Crystal; Symmetry; Case; lab value; Method; Remark; Maximum zone-center phonon frequency (no LO-TO splitting) [cm⁻¹]
rutile-type osmium dioxide; -; at 5 GPa; OsO2 (P42/mnm) at ambient pressure: highest zone-centre phonon = 725 cm⁻¹ (single crystal, 295 K, Raman); DFT-PBE; without LO-TO splitting; 717
WVN2; P-6m2; -; -; DFT-PBE; without LO-TO splitting; 609
rutile ZnF2; P42/mnm; at 4 GPa; ZnF2 (rutile, P42/mnm) at ambient pressure: highest zone-centre phonon = 522 cm⁻¹ (single crystal, B2g, Raman); DFT-PBEsol; without LO-TO splitting; 537
ordered Sc0.5Ga0.5N; R-3m; on the lattice of ScInN2; -; DFT-PBEsol; without LO-TO splitting; 529
NiB; Pnma; -; -; PET-OMAD-S (machine-learned potential); without LO-TO splitting; 782
rutile germania; -; -1.2% biaxial strain in the (001) plane; unstrained GeO2 (rutile, P42/mnm): highest zone-centre phonon = 870 cm⁻¹ (B2g Raman); DFT-PBE; without LO-TO splitting; 793
Mo2RhPt; P4mm; -; -; DFT-r2SCAN; without LO-TO splitting; 272
CaSe; Fm-3m; on the lattice of PbSe; unstrained CaSe (Fm-3m): highest zone-centre phonon = 168 cm⁻¹ (single crystal, infrared reflection); DFT (LDA); without LO-TO splitting; 141